1. Hf3VO8 (space group P-4m2), at a pressure of 6 GPa: r2SCAN maximum local spin moment 1.104 μB
2. LaRh4Co3O12 (space group Im-3): PBE+U maximum local spin moment 2.100 μB
3. Mg2MnVF10 (space group P21/c): PBE+U maximum local spin moment 3.820 μB
4. LiCdNiF6 (space group P-31c): r2SCAN maximum local spin moment 2.210 μB
5. orthorhombic GdScO3, under biaxial strain of +3% in the (001) plane: PBE maximum local spin moment 6.778 μB, energy relative to the unstrained structure 18.40 meV atom⁻¹, direction-averaged in-plane stress σip (positive for tension) 7.670 GPa
6. MnGeO3 (space group R3c): LDA maximum local spin moment 4.697 μB; vs experiment: MnGeO3 (orthopyroxene (enstatite type), Pbca): ordered moment 4.27 μB (for Mn, 4.2 K, first Mn sublattice, neutron diffraction)
7. FeTe, freestanding sheet: PW91 maximum local spin moment 1.802 μB
8. Ag4Cr3CoO8 (space group C2/m): PBE+U maximum local spin moment 2.950 μB
9. NaCrSe2 (space group R-3m): revPBE maximum local spin moment 2.846 μB; vs experiment: ordered moment 2.3 μB (for Cr, neutron diffraction)
10. K2LiFeP2 (space group Ibam): PBE maximum local spin moment 2.690 μB
11. H4MnO2BrCl (space group Cm): r2SCAN maximum local spin moment 4.561 μB
12. Nd2O2Se (space group P-3m1): PBE maximum local spin moment 3.005 μB
13. NiAs2O6 (space group P-31m), +2% biaxial strain in the (0001) plane: PW91 maximum local spin moment 1.638 μB; vs experiment: unstrained NiAs2O6 (P-31m): ordered moment 2.11 μB (for Ni)
14. Mo3VTe8 (space group P-6m2), +3% (0001) biaxial strain, out-of-plane dimension fixed: LDA maximum local spin moment 0.950 μB
15. NiBr2 (space group R-3m): LDA (VWN) maximum local spin moment 1.338 μB; vs experiment: ordered moment 2 μB (CdCl2 type, for Ni)
16. FeTaF6 (space group P42/mcm): PBE+U maximum local spin moment 3.750 μB
17. Ag2ZnFeF7 (space group Ima2): r2SCAN maximum local spin moment 4.270 μB
18. VSeS (space group P-6m2): HSE03 maximum local spin moment 1.089 μB
19. CrSbCo2O6 (space group Cmcm): PBE+U maximum local spin moment 2.700 μB
20. monoclinic MnSb2S4 (space group C2/m), +1.5% biaxial strain in the (001) plane: HSEsol maximum local spin moment 4.471 μB
21. CoMg3O4 (space group Pm): r2SCAN maximum local spin moment 2.377 μB
22. Pb2FeTaO6 (space group Fm-3m), in the ferromagnetic phase: vdW-DF maximum local spin moment 4.057 μB; vs experiment: Pb2FeTaO6 (alloy, R3m): ordered moment 3.08 μB (for Fe, 10 K, neutron powder diffraction)
23. CrSbO4 (space group Cmcm): PBE (remark: not the ground state) maximum local spin moment 2.950 μB
24. RbCr4F13 (space group I-4): r2SCAN maximum local spin moment 2.860 μB
25. CuMnO2 (space group P-1), under biaxial strain of -1.2% in the (100) plane: PBEsol maximum local spin moment 3.463 μB, energy relative to the unstrained structure 2.493 meV atom⁻¹, direction-averaged in-plane stress σip (positive for tension) -2.740 GPa; vs experiment: unstrained CuMnO2 (triclinic, magnetically ordered, P-1): ordered moment 3.05 μB (powder, for Mn, earlier neutron diffraction)
26. VMn4Al8 (space group I4/mmm): PBE maximum local spin moment 1.560 μB
27. NbMoCo6 (space group P-6m2), -1.5% uniaxial strain along [0001]: LDA (VWN) maximum local spin moment 0.000 μB
28. Cs2RbVF7 (space group P4/mbm): PBE+U maximum local spin moment 0.980 μB
29. CdMnSe2 (space group P3m1), in the CdZnSe2 lattice: PBE maximum local spin moment 4.277 μB
30. CaMgV2O6 (space group Cmcm): PBE+U maximum local spin moment 0.990 μB
31. EuZrS2F2 (space group P4mm): PBEsol maximum local spin moment 6.416 μB
32. RbCuMnF6 (space group P-1): r2SCAN maximum local spin moment 3.740 μB